alpha-quartz GeO2 in P3221 by PBE → mean electronic dielectric constant ε∞ 3.125, static refractive index n(0) averaged over directions 1.768, ne − no 0.030 [experiment: refractive index 1.735 (quartz), size of the birefringence 0.04 (hexagonal); GeO2 (P42/mnm): electronic permittivity 4.4 (along c)]